Calculated properties

* PtFeSi4 (R-3m, no. 166), constrained to the FeNiSi4 lattice: DFT-PBEsol density of states within about 0.2 eV of the Fermi energy 0.386 states/eV per atom
* CuAuK2O4 (Amm2, no. 38): LDA+U (remark: doubtful: it relaxed to a cell whose proportions differ from the given one's by over 8%) calculated energy gap 0.5 eV
* FeCuCa2O4 (P4/mmm, no. 123): SevenNet-l3i5 (machine-learned potential) G_Hill 55.00 GPa, E_VRH 142.1 GPa, elastic modulus C11 256.0 GPa, elastic modulus C12 142.9 GPa, elastic modulus C13 32.64 GPa, elastic modulus C33 164.6 GPa
* YNbO4 (P-4m2): SCAN hole effective mass (harmonic mean over directions) 1.384 m_0
* ordered CoGe0.5Si0.5 (P21, no. 4), -1.2% strain applied along the [001] axis: DFT-PBEsol a-axis length 4.497 Å, unit-cell parameter b 4.490 Å, c 8.851 Å, D_calc 8.123 g/cm^3, average nearest-neighbor distance 2.314 Å, minimum first-shell distance around Si 2.288 Å
* Al2Ga4P3Sb3 (Pm, no. 6): PET-OMat-S (machine-learned potential) Debye temperature from elastic constants 314.5 K
* Ge3Si5 (Cmm2), +1.6% uniaxial strain along [010], other dimensions held: MACE-MPA-0 (machine-learned potential) (remark: without LO-TO splitting) maximum zone-center phonon frequency (no LO-TO splitting) 399 cm-1
* chalcopyrite SnCdP2 (I-42d, no. 122), constrained to the CdSnAs2 lattice: DFT-PBEsol (remark: doubtful) G_Hill 27.62 GPa, E_VRH 66.37 GPa, elastic modulus C11 63.47 GPa, elastic modulus C12 23.36 GPa, elastic modulus C13 24.21 GPa, elastic modulus C33 63.18 GPa
* Ta2O5 (Pmmn, no. 59), -1% strain applied along the [001] axis: DFT-PBEsol hole effective mass (harmonic mean over directions) 2.154 m_0
* Al5CuCo (Cm, no. 8): SevenNet-l3i5 (machine-learned potential) enthalpy of formation -0.3 eV per atom
* wurtzite BP (P63mc): GFN1-xTB (tight binding) calculated energy gap 2.6 eV [experiment: BP (phase not stated): band gap = 2.1 eV (approximate value)]
* B3P2As (I-4m2), -0.5% uniaxial strain along [100]: DFT-PBEsol volume per atom 12 Å³ per atom
* Nb2W (P-3m1, no. 164), +0.5% (0001) biaxial strain: DFT-PBE volume per atom 17 Å³ per atom
* VWN2 (Pmm2), -1.6% uniaxial strain along [001]: DFT-r2SCAN longest V–neighbour distance in the first coordination sphere 2.116 Å, average strain perpendicular to the loading direction 0.317 %
* cubic SnSrO3, -2% strain applied along the [001] axis: DFT-PBE D_calc 6.144 g/cm^3, average nearest-neighbor distance 2.209 Å, minimum first-shell distance around Sn 2.015 Å, longest Sn–neighbour distance in the first coordination sphere 2.065 Å, average strain perpendicular to the loading direction 0.446 % [experiment: unstrained SnSrO3 (orthorhombic, Pnma): density = 6.56 g/cm³ (powder, X-ray density)]
* TaTiSi2 (R-3m, no. 166): LAK density of states within about 0.2 eV of the Fermi energy 0.528 states/eV per atom, Fermi-surface average of vF 4.784 10⁵ m/s
* Hf3S4Se2 (P-3m1, no. 164), P-3m1-type order, 33% pairs of dissimilar atoms: HSE06@PBE calculated min. direct gap 2.315 eV
* AlCuNb2 (Pmmm, no. 47): DFT-r2SCAN longest Cu–neighbour distance in the first coordination sphere 2.835 Å
* 1T-TiSe2 (P-3m1, no. 164): r2SCAN+D3(BJ) volume per atom 22 Å³ per atom [experiment: volume = 21.80 Å³/atom (diffraction)]
* ordered In0.75Ga0.25P (P-43m, no. 215): DFT-PBE D_calc 4.476 g/cm^3, average nearest-neighbor distance 2.477 Å, a-axis length 5.844 Å, average distance from the P site to its 4 nearest neighbors 2.532 Å
* ordered Ge2.5Si0.5N4 (I-4, no. 82), -1.5% (100) biaxial strain: HSE06@PBE calculated min. direct gap 3.875 eV
* cubic BN, -1.5% strain applied along the [111] axis: DFT (LDA) (remark: without LO-TO splitting) maximum zone-center phonon frequency (no LO-TO splitting) 1122 cm-1 [experiment: unstrained BN (zinc blende, F-43m): highest zone-centre phonon = 1055 cm⁻¹ (UV Raman)]
* Ga5ScN6 (Cm, no. 8): GFN1-xTB (tight binding) (remark: without LO-TO splitting) maximum zone-center phonon frequency (no LO-TO splitting) 553 cm-1
* Cd2Zn2Se3Te (Pm): DFT-PBEsol a-axis length 6.919 Å, unit-cell parameter b 4.206 Å, c 7.272 Å, D_calc 5.650 g/cm^3, average nearest-neighbor distance 2.509 Å, interaxial angle β in the conventional cell 90.01 deg